{"formula": "tetragonal Ti₄AuZn₃", "sg": "P4/mmm", "xc": "SevenNet-l3i5 (machine-learned potential)", "bulk modulus B0 [GPa]": 124}
{"formula": "monoclinic ScGaO₃", "sg": "C2/c", "xc": "SevenNet-l3i5 (machine-learned potential)", "bulk modulus B0 [GPa]": 148}
{"formula": "tetragonal La₂Ir₃RhGe₄", "sg": "P4̄m2", "xc": "PET-OMat-S (machine-learned potential)", "bulk modulus B0 [GPa]": 140}
{"formula": "cubic TaCu₃", "sg": "Fm3̄m", "xc": "PET-OMAD-S (machine-learned potential)", "bulk modulus B0 [GPa]": 176}
{"formula": "cubic Tl₂CdZnF₆", "sg": "Fm3̄m", "xc": "PBEsol", "bulk modulus B0 [GPa]": 77}
{"formula": "rhombohedral Ir₃Co₄", "sg": "R3m", "xc": "PBEsol", "bulk modulus B0 [GPa]": 286}
{"formula": "LaZnGe", "sg": "P63/mmc", "xc": "rev-vdW-DF2", "bulk modulus B0 [GPa]": 72}
{"formula": "PdCu", "sg": "Pmmn", "xc": "r²SCAN", "bulk modulus B0 [GPa]": 172}
{"formula": "triclinic SeO₂", "sg": "P1", "xc": "MACE-MPA-0+D3(BJ) (machine-learned potential)", "bulk modulus B0 [GPa]": 21}
{"formula": "monoclinic Tl₂Se₅", "sg": "C2/m", "xc": "PET-MAD-S 1.6 (machine-learned potential)", "bulk modulus B0 [GPa]": 24}
{"formula": "trigonal CsSnBiBr₆", "sg": "P312", "xc": "PET-OMat-S (machine-learned potential)", "bulk modulus B0 [GPa]": 9}
{"formula": "LuZrSbO6", "sg": "P312", "case": "on the lattice of LaZrSbO6", "xc": "PBEsol", "bulk modulus B0 [GPa]": 94}
{"formula": "trigonal CsK₅As₂", "sg": "P3m1", "xc": "PBEsol", "bulk modulus B0 [GPa]": 14}
{"formula": "monoclinic Nb₂IrAl₅", "sg": "C2/m", "xc": "HSE06", "bulk modulus B0 [GPa]": 156}
{"formula": "zinc-blende CdO", "measured": "CdO (Fm-3m): bulk modulus 150 GPa (powder, high-pressure X-ray diffraction)", "xc": "r²SCAN", "bulk modulus B0 [GPa]": 108}
{"formula": "Mn3Cu5", "sg": "P2/m", "xc": "PBEsol", "bulk modulus B0 [GPa]": 141}
{"formula": "cubic ZrWMn₄", "sg": "F4̄3m", "xc": "SevenNet-l3i5 (machine-learned potential)", "bulk modulus B0 [GPa]": 236}
{"formula": "SrSnS3", "sg": "Pm-3m", "xc": "vdW-DF2", "bulk modulus B0 [GPa]": 44}
{"formula": "rhombohedral ZnSc₂O", "sg": "R3̄m", "xc": "PBEsol", "bulk modulus B0 [GPa]": 108}
{"formula": "trigonal ScTiGeN", "sg": "P3̄m1", "xc": "PBEsol", "bulk modulus B0 [GPa]": 143}
{"formula": "K2CdTiO4", "sg": "I-4", "xc": "HSE06", "remark": "doubtful: it relaxed to a cell whose proportions differ from the given one's by over 8%", "bulk modulus B0 [GPa]": 48}
{"formula": "ScInSe2", "sg": "R-3m", "xc": "r²SCAN", "bulk modulus B0 [GPa]": 46}
{"formula": "Sr2CdBi2", "sg": "Cmc21", "xc": "SevenNet-0 (machine-learned potential)", "bulk modulus B0 [GPa]": 28}
{"formula": "orthorhombic Ru₆Al₅Si", "sg": "Cmmm", "xc": "SevenNet-l3i5 (machine-learned potential)", "bulk modulus B0 [GPa]": 217}
{"formula": "tetragonal IrRu₈", "sg": "I4/mmm", "xc": "SevenNet-l3i5 (machine-learned potential)", "bulk modulus B0 [GPa]": 327}
{"formula": "triclinic K₂H₄SnS₂O₁₀", "sg": "P1̄", "xc": "MACE-MPA-0 (machine-learned potential)", "bulk modulus B0 [GPa]": 23}
{"formula": "Li3Sn", "sg": "Fm-3m", "xc": "PET-MAD-S 1.6 (machine-learned potential)", "bulk modulus B0 [GPa]": 30}
{"formula": "LiGaC", "sg": "P63/mmc", "xc": "PET-OMAD-S (machine-learned potential)", "bulk modulus B0 [GPa]": 81}
{"formula": "CuGe2O5", "sg": "P-1", "xc": "MACE-MPA-0+D3(BJ) (machine-learned potential)", "bulk modulus B0 [GPa]": 143}
{"formula": "rhombohedral Cs₂LuScS₄", "sg": "R3̄m", "xc": "PBEsol", "bulk modulus B0 [GPa]": 49}
{"formula": "CoIn2Ni9", "sg": "P4/mmm", "xc": "MACE-MPA-0 (machine-learned potential)", "bulk modulus B0 [GPa]": 168}
{"formula": "Au2AgCo2Zn2", "sg": "C2/m", "xc": "PBEsol", "remark": "doubtful: it relaxed to a cell whose proportions differ from the given one's by over 8%", "bulk modulus B0 [GPa]": 152}